DFT results

C₂₄H₁₆S₂ [P2₁] by rVV10 => a-axis lattice constant 10.57 Å, lattice constant b 7.507 Å, cell parameter along the c axis 11.49 Å, mass per unit volume 1.460 g/cm3, avg. NN distance r_NN 1.211 Å, conventional unit-cell parameter β 113.2 ° [expt.: a = 11.686, b = 7.737, c = 10.674 Å (single crystal, 293 K, single-crystal X-ray diffraction, on the paper's own axes)]
Pt₂TiS₅Se [Cm], +0.75% [100] uniaxial strain by r²SCAN+D3(BJ) => a-axis lattice constant 12.88 Å, lattice constant b 3.521 Å, cell parameter along the c axis 7.971 Å, mass per unit volume 6.424 g/cm3, avg. NN distance r_NN 2.380 Å, shortest Ti–neighbor distance in the first coordination shell 2.337 Å
Bi₃La₆PSe₂ [C2/m] by r2SCAN meta-GGA => a-axis lattice constant 19.66 Å, lattice constant b 4.506 Å, cell parameter along the c axis 9.028 Å, mass per unit volume 7.037 g/cm3, avg. NN distance r_NN 3.119 Å, conventional unit-cell parameter β 103.2 °
alpha-elemental boron by r2SCAN meta-GGA => a-axis lattice constant 4.900 Å, cell parameter along the c axis 12.52 Å, mass per unit volume 2.483 g/cm3, avg. NN distance r_NN 1.720 Å [expt.: a = 4.908, c = 12.567 Å (α-rhombohedral, hexagonal cell); B (amorphous): density = 2.3 g/cm³ (298 to 300 K)]
CoRu₇W₂ [P3m1] by DFT (PBEsol) => a-axis lattice constant 2.706 Å, cell parameter along the c axis 21.35 Å, mass per unit volume 13.91 g/cm3, avg. NN distance r_NN 2.613 Å, shortest Ru–neighbor distance in the first coordination shell 2.538 Å, longest Ru bond length in the first coordination shell 2.733 Å
wurtz-stannite Cu₂MgSiSe₄, -1% [010] uniaxial strain by HSE06 hybrid DFT => a-axis lattice constant 8.008 Å, lattice constant b 6.763 Å, cell parameter along the c axis 6.545 Å, mass per unit volume 4.641 g/cm3, avg. NN distance r_NN 2.353 Å, shortest Se–neighbor distance in the first coordination shell 2.278 Å [expt.: Cu2MgSiSe4 (Pmn21): a = 7.953, b = 6.797, c = 6.507 Å (single crystal, 293 K, single-crystal X-ray diffraction, on the paper's own axes); unstrained Cu2MgSiSe4 (orthorhombic, Pmn21): density = 4.676 g/cm³ (single crystal, calculated from X-ray cell)]
Y₄SiPTeSe [P2/m] by r2SCAN meta-GGA => a-axis lattice constant 7.158 Å, lattice constant b 4.128 Å, cell parameter along the c axis 7.297 Å, mass per unit volume 5.062 g/cm3, avg. NN distance r_NN 2.876 Å
HfY₂O₅ [Cmcm] by r2SCAN meta-GGA => a-axis lattice constant 4.085 Å, lattice constant b 11.18 Å, cell parameter along the c axis 10.81 Å, mass per unit volume 5.872 g/cm3, avg. NN distance r_NN 2.107 Å, shortest Hf–neighbor distance in the first coordination shell 2.010 Å
zinc antimonate [C2/m] by HSE06 hybrid DFT => a-axis lattice constant 9.920 Å, lattice constant b 3.823 Å, cell parameter along the c axis 6.585 Å, mass per unit volume 6.077 g/cm3, avg. NN distance r_NN 1.934 Å, conventional unit-cell parameter β 117.6 ° [expt.: ZnSb2O6 (ordoñezite, P42/mnm): density = 6.73 g/cm³ (calculated from X-ray cell)]
zinc monosulfide [Cmcm] by r²SCAN+rVV10 => a-axis lattice constant 3.461 Å, lattice constant b 12.19 Å, cell parameter along the c axis 3.480 Å, mass per unit volume 4.406 g/cm3, avg. NN distance r_NN 2.418 Å [expt.: ZnS (phase not stated): density = 4.102 g/cm³]
BiNbO4 [P-1], -0.5% biaxial strain in the (010) plane by r2SCAN meta-GGA => a-axis lattice constant 5.520 Å, lattice constant b 7.674 Å, cell parameter along the c axis 7.901 Å, mass per unit volume 7.432 g/cm3, avg. NN distance r_NN 1.981 Å, shortest O–neighbor distance in the first coordination shell 1.850 Å [expt.: BiNbO4 (P-1): a = 7.61, b = 5.536, c = 7.919 Å (powder X-ray diffraction, on the paper's own axes); unstrained BiNbO4 (phase not stated): density = 7.297 g/cm³ (from XRD lattice parameters)]
LiCa2AgCl6 [R3], at 0.5 GPa by HSE06 hybrid DFT => a-axis lattice constant 6.785 Å, cell parameter along the c axis 18.51 Å, mass per unit volume 2.752 g/cm3, avg. NN distance r_NN 2.613 Å, shortest Ag–neighbor distance in the first coordination shell 2.651 Å, longest Ag bond length in the first coordination shell 2.969 Å
carbon bisulfide [Cmce], biaxially strained by +1.5% in the (010) plane by HSE06+D3 => a-axis lattice constant 6.748 Å, mass per unit volume 1.407 g/cm3, avg. NN distance r_NN 1.542 Å, shortest C–neighbor distance in the first coordination shell 1.542 Å, longest C bond length in the first coordination shell 1.542 Å [expt.: CS2 (Cmce): a = 6.344, b = 5.524, c = 8.997 Å (single crystal, 143 K, single-crystal X-ray diffraction, on the paper's own axes); unstrained CS2 (Cmce): density = 1.554 g/cm³]
hcp nickel [P6₃/mmc], +1.5% [0001] uniaxial strain by DFT (PBEsol) => a-axis lattice constant 2.437 Å, cell parameter along the c axis 4.075 Å, mass per unit volume 9.303 g/cm3, avg. NN distance r_NN 2.437 Å, shortest Ni–neighbor distance in the first coordination shell 2.437 Å, longest Ni bond length in the first coordination shell 2.476 Å [expt.: unstrained Ni (Fm-3m): density = 8.8 g/cm³; unstrained Ni (hcp, P63/mmc): a = 2.495, c = 4.048 Å (298 K)]
W₄S₄Te₃Se [Cm] by r²SCAN+D3(BJ) => a-axis lattice constant 27.07 Å, lattice constant b 3.308 Å, cell parameter along the c axis 5.726 Å, mass per unit volume 8.781 g/cm3, avg. NN distance r_NN 2.521 Å, conventional unit-cell parameter β 102.2 °
Ni₂PtCo₃Fe₂ [Pmm2] by r2SCAN meta-GGA => a-axis lattice constant 3.498 Å, lattice constant b 5.152 Å, cell parameter along the c axis 5.187 Å, mass per unit volume 10.68 g/cm3, avg. NN distance r_NN 2.502 Å